VNbB8 (C2/m, No. 12), at 3 GPa by LDA → mean density of states in a window of roughly ±0.2 eV centred on E_F 0.321 states/eV per atom
HfNb2C (Cmmm) by r2SCAN → mean density of states in a window of roughly ±0.2 eV centred on E_F 0.481 states/eV per atom, mean carrier speed at the Fermi energy 4.012 10⁵ m/s, intraband plasma frequency ω_p (isotropic average) 4.100 eV, ρ_0λ averaged over transport directions 14.68 10⁻¹⁶ Ω m²
cubic zirconium nitride by PBEsol → mean density of states in a window of roughly ±0.2 eV centred on E_F 0.325 states/eV per atom, mean carrier speed at the Fermi energy 10.39 10⁵ m/s, intraband plasma frequency ω_p (isotropic average) 8.882 eV, ρ_0λ averaged over transport directions 6.644 10⁻¹⁶ Ω m²; vs experiment: ZrN (Fm-3m): plasma energy 7.66 eV (film, 295 K, Drude-Lorentz fit to published optical spectra)
Ti2GeO (R-3m, No. 166) by PBEsol → mean density of states in a window of roughly ±0.2 eV centred on E_F 0.824 states/eV per atom, mean carrier speed at the Fermi energy 2.899 10⁵ m/s, intraband plasma frequency ω_p (isotropic average) 4.455 eV, unscreened plasma energy in the basal plane 4.903 eV, ρ_0λ averaged over transport directions 9.027 10⁻¹⁶ Ω m², ρλ figure of merit for basal-plane transport 7.654 10⁻¹⁶ Ω m²
Ta4GeC2P (P-6m2, No. 187) by r2SCAN → mean density of states in a window of roughly ±0.2 eV centred on E_F 0.249 states/eV per atom
NbTa4CN4 (P3m1, No. 156) by r2SCAN → mean density of states in a window of roughly ±0.2 eV centred on E_F 0.280 states/eV per atom
GaZnAu4Sc2 (P4/mmm, No. 123), in the unit cell of Sc2Rh4ZnGa by WC → mean density of states in a window of roughly ±0.2 eV centred on E_F 0.418 states/eV per atom
rutile ruthenium dioxide, under +1.8% shear between [110] and [001] by revTPSS → mean density of states in a window of roughly ±0.2 eV centred on E_F 0.548 states/eV per atom
La3Te2S (P-3m1, No. 164) by r2SCAN+SOC → mean density of states in a window of roughly ±0.2 eV centred on E_F 0.673 states/eV per atom
Sn3Se4TeS (Cm), on the lattice of Pt3Se4TeS by r2SCAN+rVV10 → mean density of states in a window of roughly ±0.2 eV centred on E_F 0.163 states/eV per atom
Ti6PdAs2 (P-62m) by HSE06 → mean density of states in a window of roughly ±0.2 eV centred on E_F 0.568 states/eV per atom
NiCaC2 (Amm2, No. 38) by vdW-DF3-opt1 → mean density of states in a window of roughly ±0.2 eV centred on E_F 0.162 states/eV per atom, mean carrier speed at the Fermi energy 2.037 10⁵ m/s